{"compound": "TiTaVC2", "space_group": "#160", "method": "DFT (r2SCAN)", "bulk modulus K [GPa]": 249}
{"compound": "WC-type RuB", "method": "DFT (r2SCAN)", "bulk modulus K [GPa]": 325, "experimental value": "bulk modulus = 261 GPa (powder)"}
{"compound": "anti-NiAs-type NbN", "method": "DFT (r2SCAN)", "bulk modulus K [GPa]": 334, "experimental value": "NbN (hexagonal epsilon-NbN, P63/mmc): bulk modulus = 360 GPa (powder, synchrotron XRD in diamond-anvil cell)"}
{"compound": "NbW9", "space_group": "#2", "method": "DFT (r2SCAN)", "bulk modulus K [GPa]": 304}
{"compound": "Zr6Re6AlSi5", "space_group": "P-62m", "method": "DFT (r2SCAN)", "bulk modulus K [GPa]": 213}
{"compound": "Ru3ZnGaAl", "space_group": "#99", "method": "DFT (r2SCAN)", "bulk modulus K [GPa]": 213}
{"compound": "Sc2Hf4Ta3", "space_group": "#193", "method": "DFT (PBEsol)", "bulk modulus K [GPa]": 122}
{"compound": "Ni3Sn-type ZrNi3", "method": "DFT (r2SCAN)", "bulk modulus K [GPa]": 188}